Task: estimate the PBE+D3 result for ordered Sn0.25Ge0.25Si0.5Se2 (space group Pmmm).
Answer: D(E) averaged from about 0.4 eV below to about 0.4 eV above EF 0.505 states/eV per atom

Task: estimate the DFT-PBEsol result for an isolated sheet of ordered VTe1.5S0.5.
Answer: calculated E_gap 0.0 eV

Task: estimate the DFT-PBEsol result for TaSiC2 (space group P3m1).
Answer: V/N 12 Å³ per atom

In the lab, unstrained SiC (R3m) shows a volume of 10.36 Å³/atom (diffraction).
Task: estimate the GFN1-xTB (tight binding) result for 4H-SiC (space group P63mc) (biaxial ε∥ = +0.8%, (0001) plane).
Answer: V/N 11 Å³ per atom

Task: estimate the DFT (r2SCAN) result for Tl3Cu5O4 (space group C2) (remark: doubtful).
Answer: E_f -0.5 eV per atom

Q: What does DFT-PBE give for Zr4Ti2NbMoSi8 (space group Cm) (-2.4% [010] uniaxial strain)?
A: The a-axis lattice constant is 10.37 Å, the lattice constant b is 7.298 Å, the c lattice constant is 8.567 Å, the crystallographic density Dx is 5.604 g/cm³, the mean NN distance is 2.524 Å and the min. Mo–1NN distance is 2.640 Å.

Task: estimate the GW (G₀W₀@PBE) result for Ca2AuN (space group Fm-3m) (at 10 GPa).
Answer: calculated Eg^dir 0.903 eV

Task: estimate the DFT-PBE result for TiWN2 (space group P-6m2) (+1% biaxial strain in the (0001) plane).
Answer: V/N 10 Å³ per atom

Task: estimate the DFT-PBE result for IrMn (space group P4/mmm).
Answer: D(E) averaged from about 0.2 eV below to about 0.2 eV above EF 0.911 states/eV per atom, average electron speed at the Fermi level 5.150 10⁵ m/s and spin polarisation near the Fermi level 16.89 %

Q: What does DFT (LDA) give for Ti2CO2 (space group I-4m2) (+2.4% biaxial strain in the (110) plane)?
A: The calculated Eg^dir is 0.809 eV.

Task: estimate the DFT-PBEsol result for Ba2ZrSnO6 (space group P4/mmm).
Answer: V/N 14 Å³ per atom

Experiment gives unstrained GaN (wurtzite, P63mc) a band gap of 3.4 eV (at Γ).
Q: What does HSE06@PBE give for rock-salt GaN (space group Fm-3m) (-4.5% biaxial strain in the (001) plane, other dimensions held)?
A: The calculated Eg^dir is 4.462 eV.

Task: estimate the DFT (LDA) result for KNaH2 (space group P4/mmm) (+3% shear strain between [110] and [001]).
Answer: frequency of the lowest Γ-point optical mode (negative values denote imaginary frequencies) -39.95 cm-1, relative permittivity εr (electronic contribution, averaged over directions) 3.240 and mean long-wavelength refractive index 1.800

Task: estimate the rev-vdW-DF2 result for CdGe2Br6 (space group P-3m1).
Answer: calculated E_gap 2.1 eV

Task: estimate the rigid-ion Morse (force field) result for benitoite (BaTiSi3O9) (biaxial ε∥ = +0.5%, (10-10) plane).
Answer: E_strain 0.495 meV atom⁻¹ and average in-plane normal stress (+ tensile, − compressive) 1.143 GPa

Task: estimate the PBE+U result for Sr2LaNi4O8 (space group Amm2).
Answer: largest atomic spin magnetic moment 1.720 μB